DFT results

Q: What does HSEsol give for thallium(I) metavanadate(010) (space group Pbcm) (t<sub>film</sub> = 21.9 Å)?
A: The theoretical minimum vertical band gap is 3.838 eV.

Q: What does DFT (LDA) give for the indium aluminum arsenide In<sub>2</sub>AlAs<sub>3</sub> (space group Imm2)?
A: The theoretical minimum vertical band gap is 0.198 eV.

As measured, LiBO2 (P21/c) has an optical gap of 7.56 eV (vacuum-UV transmission cutoff).
Q: What does PW91 give for tetragonal lithium metaborate?
A: The theoretical minimum vertical band gap is 7.513 eV.

Q: What does hybrid DFT (HSE06) give for MgZnCl4 (space group P2/m)?
A: The theoretical minimum vertical band gap is 5.977 eV.

Experimentally, bulk CaCl2 (Pnnm) has a band gap of 10.5 eV (single crystal, XPS and quantum yield).
Q: What does HSE06@PBE give for orthorhombic calcium dichloride(010) (space group Pnnm) (t<sub>film</sub> = 13.0 Å)?
A: The theoretical minimum vertical band gap is 6.784 eV.

As measured, In3AlP4 (alloy, P63mc) has a band gap of 2.05 eV (nanostructure, 300 K, cathodoluminescence).
Task: estimate the HSE06@PBE result for the (11-20) surface of indium aluminum phosphide In<sub>3</sub>AlP<sub>4</sub> (space group P3m1) (t<sub>film</sub> = 6.1 Å).
Answer: theoretical minimum vertical band gap 1.893 eV

Q: What does DFT (LDA) give for the sodium lithium selenide NaLiSe (space group F-43m)?
A: The theoretical minimum vertical band gap is 2.387 eV.

As measured, bulk TaNO (P21/c) has a smallest direct gap of 2.67 eV (powder, optical).
Task: estimate the DFT-PBEsol result for beta-TaNO(001) (space group P2<sub>1</sub>/c) (t<sub>film</sub> = 7.7 Å).
Answer: theoretical minimum vertical band gap 1.843 eV

Task: estimate the HSEsol result for Cd<sub>2</sub>SeTe(11-20) (space group P3m1) (t<sub>film</sub> = 11.3 Å).
Answer: theoretical minimum vertical band gap 1.936 eV

Q: What does DFT-PBE give for In<sub>2</sub>AlSb<sub>2</sub>As(100) (space group Imm2) (t<sub>film</sub> = 6.6 Å) (remark: doubtful: the gap is so narrow that the bands may be crossed or inverted)?
A: The theoretical minimum vertical band gap is 0.599 eV.

Q: What does DFT-PBEsol give for PbFBr (space group P4/nmm)?
A: The theoretical minimum vertical band gap is 2.422 eV.

Q: What does HSE06@PBE give for CsCNS (space group Pnma)?
A: The theoretical minimum vertical band gap is 5.516 eV.

Measurements on In0.5Ga0.5N (alloy, wurtzite, P63mc) find a band gap of 1.75 eV (film, 295 K, optical absorption).
Task: estimate the HSE06@PBE result for the indium gallium nitride InGaN<sub>2</sub> (space group Pmn2<sub>1</sub>).
Answer: theoretical minimum vertical band gap 1.273 eV

Q: What does GLLB-SC give for a 2D sheet of ordered BiSbSe0.5S0.5Te2 (space group Cm) (2 layers)?
A: The theoretical minimum vertical band gap is 0.777 eV.

Q: What does DFT (r2SCAN) give for PbZnSSe(10-10) (space group P6<sub>3</sub>mc) (t<sub>film</sub> = 10.2 Å)?
A: The theoretical minimum vertical band gap is 1.597 eV.

In the lab, bulk RbCl (Fm-3m) shows a band gap of 8.3 eV.
Task: estimate the DFT-PBE result for B1 rubidium chloride(001) (t<sub>film</sub> = 6.7 Å).
Answer: theoretical minimum vertical band gap 4.683 eV